DFT results

Formula, Symmetry, Theory, Result, experimental value
Li2Y2MoO5, P-1, r2SCAN+U, calculated density 4.82 g/cm3; energy relative to the most stable decomposition products 176 meV per atom, -
CsF, P63/mmc, r2SCANh, V/N 27 Å^3/atom, CsF (Fm-3m): volume = 27.11 Å³/atom (diffraction)
Li4Ba3As4, Immm, HSEsol, net magnetization 0.0 μB per atom, -
Ti3Ag2, I4/mmm, r2SCAN meta-GGA, net magnetization 0.0 μB per atom, -
Cs2TaSbTe2, Cmcm, DFT (PBE), E_f -0.5 eV atom⁻¹, -
KCrAs, P4/nmm, r2SCAN+rVV10, calculated density 3.78 g/cm3; energy relative to the most stable decomposition products -11 meV per atom; cohesive energy Ec 2.99 eV atom⁻¹; Fermi-level density of states 0.45 per eV per atom, -
CrRe2O6, P42/mnm, DFT (PBE), net magnetization 0.0 μB per atom, -
CdPdF6, R-3, HSE06 hybrid DFT, calculated Eg^dir 4.08 eV, -
NaNi3O6, C2/m, r2SCAN+U, V/N 12 Å^3/atom, -
Ba4NI3Cl2, P1, r2SCAN+rVV10, calculated bandgap energy 2.1 eV, -
6H-SrMnO3, P63/mmc, r2SCAN+U, V/N 11 Å^3/atom, -
KVMoO6, Cm, r2SCAN meta-GGA, calculated density 3.57 g/cm3; energy relative to the most stable decomposition products 21 meV per atom; cohesive energy Ec 5.47 eV atom⁻¹, -